Simulation summary

crystal; space group; functional; cell volume per atom [Å3/atom]; observed
PdZn5; No. 65; r2SCAN; 13.9; -
RbNa2AuO2; Pnnm; PBEsol; 18.8; volume = 18.90 Å³/atom (diffraction)
Fe4Ni5Pd; No. 47; PBEsol; 11.2; -
Hf3InZn2; No. 123; r2SCAN; 18.9; -
B4CoCr6Fe; No. 38; PBEsol; 8.9; -
Na2LaRuO6; I4/mmm; PBEsol; 14.7; -
Cd2LiScTe4; No. 42; PBEsol; 33.3; -
MgMnSe2; No. 115; LDA; 24.4; -